DFT results

In2HgTe2 [P2_1/m, no. 11] | r2SCAN | lowest optical phonon at the zone centre (negative if imaginary) 18.71 cm⁻¹
R-Nb2O5 [C2/m], -2% uniaxial strain along [001] | HSE06 | volume 13.7 Å³ per atom [experiment: unstrained Nb2O5 (C2/m): volume = 14.64 Å³/atom (diffraction)]